| compound | space group | case | functional | remark | result | measured |
|---|---|---|---|---|---|---|
| monoclinic Mg5STe2Se2 | Cm, No. 8 | - | PET-MAD-S 1.6 (machine-learned potential) | - | formation enthalpy -1.33 eV per atom | - |
| orthorhombic strontium tin oxide (SrSnO3) | C2221, No. 20 | neutral V_Sr (5-fold site), 40-atom supercell | GW (G0W0@r2SCAN) | - | calculated occupied-unoccupied gap 2.657 eV | - |
| ZnV2O4 | I41/amd | - | DFT-PBEsol | - | cell parameter a 5.839 Å; lattice parameter c 8.381 Å | a = 5.953, c = 8.374 Å (1.8 K, neutron powder diffraction) |
| tetragonal magnesium mercury zinc sulfide (Mg2HgZnS4) | I-42m, No. 121 | - | DFT-r2SCAN | - | average volume per atom 22.6 Å³/atom | - |
| orthorhombic Mg-Pt-In compound Mg5Pt6In | Immm, No. 71 | (001) face, 18.8 Å thick film | optPBE-vdW | - | D(E) averaged from about 0.2 eV below to about 0.2 eV above E_F 0.334 states/eV per atom | - |
| Mg3N2 | P63/mmc | (10-10) surface, 6.0 Å film | DFT-r2SCAN | - | EA 2.67 eV | - |
| Ga2Al3As2Sb3 | R3m | (11-20) surface, 6.3 Å film | DFT-HSE06 | - | EA 4.67 eV | - |
| hexagonal chromium nitride (CrN2) | P-6m2, No. 187 | neutral N_i, 36-atom supercell | RS-DDH | doubtful | calculated largest spacing between adjacent energy levels near the Fermi level 0.383 eV; calculated occupied-unoccupied gap 0.383 eV | - |
| triclinic indium gallium antimonide (InGa6Sb7) | P1, No. 1 | neutral V_Sb (site 2 of 4), 28-atom supercell | DFT-r2SCAN | - | average nearest-neighbor outward relaxation at the defect site -0.257 Å; greatest distance moved by any host atom 0.813 Å | - |
| orthorhombic zirconium iron hydride (ZrFeH) | Pmma, No. 51 | - | r2SCAN+rVV10 | - | calculated band gap 0.00 eV | - |
| orthorhombic La3PSe2 | Immm, No. 71 | - | DFT-r2SCAN | - | average volume per atom 28.3 Å³/atom | - |
| hexagonal Ba-Ag-In compound Ba2Ag3In6 | P-62m, No. 189 | (10-10) face, 14.9 Å thick film | DFT-HSE06 | - | calculated band gap 0.00 eV | - |
| tetragonal Ti6CN2 | P42/mnm, No. 136 | (001) face, 4.6 Å thick film | r2SCAN+D3(BJ)-ATM | - | specific surface energy 3.10 J m-2 | - |
| SbAs3Te6 | P21/m | Pb substituting for Sb, 1 in 4 | DFT (LDA) | doubtful: it includes the strain energy of another functional's geometry | substitution energy -0.25 eV | - |
| monoclinic TeSe5 | C2, No. 5 | (100) face, 21.1 Å thick film | DFT (LDA) | - | ionization potential 5.65 eV | - |
| Zr2InC | R-3m | - | DFT-r2SCAN | - | D(E) averaged from about 0.4 eV below to about 0.4 eV above E_F 0.313 states/eV per atom | - |
| PtSe2Br2 | C2/m | sheet, 2 layers | r2SCAN+rVV10 | - | cleaving energy 0.32 J m-2 | - |
| Ba2ZnIn | - | (110) film, about 14 Å thick | DFT-HSE06 | - | workfunction 2.63 eV | - |
| Zr3NbCu2 | P4/mmm | - | DFT-HSE06 | - | calculated band gap 0.00 eV | - |
| cubic Ta-Ir compound TaIr7 | Fm-3m, No. 225 | neutral V_Ta, 32-atom supercell | DFT-HSE06 | - | D(E) averaged from about 0.4 eV below to about 0.4 eV above E_F 0.570 states/eV per atom | - |
| Sc3InAl4N8 | Cm | Sn substituting for Al (site 4 of 4), 1 in 8 | DFT-r2SCAN | - | substitution energy 4.33 eV | - |
| pyrite-type PbO2 | Pa-3, No. 205 | Co_Pb, sublattice concentration 1/8 | HSE03 | - | calculated largest spacing between adjacent energy levels near the Fermi level 0.279 eV; calculated occupied-unoccupied gap 0.279 eV | undoped PbO2 (β, P42/mnm): optical gap 1.7 eV |
| orthorhombic Mo-Rh-Co compound Mo2RhCo5 | Amm2, No. 38 | Ta_Mo (site 1 of 2), sublattice concentration 1/8 | DFT-PBEsol | - | total spin magnetic moment of the cell 6.129 Bohr magnetons; largest local magnetic moment (spin contribution) 0.519 Bohr magnetons | - |
| tetragonal Y-Zn-Ga compound Y3ZnGa2 | P4/mmm, No. 123 | (110) face, 5.0 Å thick film | DFT-HSE06 | doubtful | D(E) averaged from about 0.2 eV below to about 0.2 eV above E_F 0.734 states/eV per atom | - |